Calculated properties

| Formula | Space group | Case | experiment | Functional | Result |
|---|---|---|---|---|---|
| Sb2Se2Te | - | neutral antisite selenium on the tellurium sublattice in a sheet, supercell size: 35 atoms, reference: pure elements | - | PET-OMAD-S (machine-learned potential) | formation energy -0.21 eV |
| rhombohedral Sb2Se3 | R-3m | sheet, 3 layers | Sb2Se3 (orthorhombic, Pbnm setting, Pnma): ionisation energy = 5.13 eV ((100) face, XPS valence band edge and secondary electron cut-off) | r2SCAN+rVV10 | ionization energy 5.19 eV |